First-principles data

At the HSE06 hybrid DFT level, the (10-10) facet of AuRhO2 (P63/mmc) (d_slab = 8.0 Å) shows a surface energy of 1.14 J/m2.
According to r2SCAN meta-GGA, the (100) facet of Ta5Pd (Cmmm) (d_slab = 4.6 Å) has a density of states within about 0.2 eV of the Fermi level of 1.250 states/eV per atom.
According to MS0, the (101) surface of Sr2Sb2Te (I4/mmm) (8.3 Å film) has a computed band gap of 0.28 eV.
According to HSE06 hybrid DFT, Nb(W) in a sheet of Ag2WSe4 (1 out of 4) has a work function of 5.82 eV.
According to HSEsol, the (100) surface of CdZn4S5 (Imm2) (7.7 Å film) has a computed smallest direct gap of 3.260 eV. Experimentally, CdZn4S5 (alloy, F-43m) has a band gap of 3.25 eV (film, 190 nm, optical absorption).
At the r²SCAN+SOC level, the (101) surface of Sr2Pd (I4/mcm) (7.6 Å film) (remark: doubtful: the cell's symmetry or starting geometry may have kept it from a lower structure) shows a density of states within about 0.2 eV of the Fermi level of 0.675 states/eV per atom.
According to HSE06 hybrid DFT, Ni(Cu) in YCu4Al2 (I4/mmm) (1 out of 16) has a density of states within about 0.4 eV of the Fermi level of 0.323 states/eV per atom.
According to GFN1-xTB (tight binding), Ga4Al2As3P3 (C2) has a shear modulus (Hill average) of 33.21 GPa, a Young's modulus (Hill average) of 83.91 GPa, a highest zone-centre vibration of the computed cell of 385.3 cm⁻¹, an energy of mixing from Ga2AlP3 and Ga2AlAs3 in the I-4m2 structure of -24.89 meV/atom, a Poisson's ratio (Hill average) of 0.264 and a Vickers hardness (empirical estimate) of 5.014 GPa.